Computed values

crystal, symmetry, system, functional, V/N [Å³/atom], experimental value
AgScTe2, P4/mmm, at 1 GPa, GGA-PBE, 25.9, -
orthorhombic PbCrO4, -, -, PBEsol+U, 15.0, volume 14.40 Å³/atom (diffraction)